{"compound": "tetragonal Bi2SnAl4Te", "space_group": "I-42m", "method": "HSE06", "theoretical smallest direct band-gap energy E_g,dir [eV]": 1.07, "theoretical band gap with SOC [eV]": 0.63}
{"compound": "BiSbTeSe2", "space_group": "R3m", "method": "HSE06+D3", "theoretical smallest direct band-gap energy E_g,dir [eV]": 0.52, "theoretical band gap with SOC [eV]": 0.30, "ρ [g/cm^3]": 7.35, "decomposition energy ΔE_d (compound minus competing phases) [meV atom⁻¹]": -3, "experiment": "BiSbTeSe2 (alloy, R-3m): band gap 0.16 eV (300 K, onset of infrared transmittance); BiSbTeSe2 (phase not stated): band gap 0.3 eV (single crystal, approximate, bulk gap of topological insulator)"}